Simulation summary

compound & symmetry & case & lab value & method & remark & result \\
\hline
Ta3Hf2C5 & R-3m, rhombohedral & at 3 GPa & - & GGA-PBE & - & volumetric strain -1.011 % \\
Fe5Si3 & P63/mcm & +1% biaxial strain in the (0001) plane & unstrained Fe5Si3 (Mn5Si3 type, P63/mcm): ordered moment 1.55 μB (for Fe, other of two inequivalent Fe sites) & RPBE & - & density of electronic states g(E) within roughly 0.4 eV on either side of the Fermi level 0.826 states/eV per atom; near-EF spin polarization -55.29 %; largest atomic spin magnetic moment 1.935 Bohr magnetons \\
Hf2SSe3 & P3m1 & -1% biaxial strain in the (0001) plane & unstrained Hf2SSe3 (alloy, P-3m1): band gap 1.35 eV (300 K, optical absorption edge) & PBE+D3(BJ) & doubtful: the gap is so narrow that the bands may be crossed or inverted & theoretical minimum direct energy gap 1.170 eV \\
TiHf2GeO8 & Cm, monoclinic & - & - & HSEsol & - & theoretical minimum direct energy gap 4.705 eV \\